First-principles data

* monoclinic CdZn₂HgSeTe₃ [Cm], +1% biaxial strain in the (001) plane: PET-OMAD-S+D3(BJ) (machine-learned potential) (remark: without LO-TO splitting) highest zone-center phonon frequency 200 cm⁻¹
* 1T-hafnium disulfide [P3̄m1], -0.75% biaxial strain in the (0001) plane: rev-vdW-DF2 (remark: without LO-TO splitting) highest zone-center phonon frequency 332 cm⁻¹ [experimental value: unstrained HfS2 (P-3m1): highest zone-centre phonon 336 cm⁻¹ (single crystal, Raman scattering)]